BiTaS2 [No. 194] by rev-vdW-DF2 => cell volume per atom 21.1 Å³/atom
NaPb2Mn2V3O12 [No. 142] by r2SCAN+U => cell volume per atom 13.3 Å³/atom
HoTaF8 [No. 66] by r²SCAN => cell volume per atom 16.6 Å³/atom
Sn2O [No. 74] by r²SCAN => cell volume per atom 33.4 Å³/atom
Hf2AlSi2 [No. 71] by r²SCAN => cell volume per atom 16.6 Å³/atom
ZnBe2O3 [No. 119] by HSE06 => cell volume per atom 8.3 Å³/atom
BaB2C8 [No. 15] by HSE06 => cell volume per atom 13.3 Å³/atom
MgAl2S4 [No. 63] by r²SCAN => cell volume per atom 22.9 Å³/atom [experiment: MgAl2S4 (Pnma): volume = 19.10 Å³/atom (diffraction)]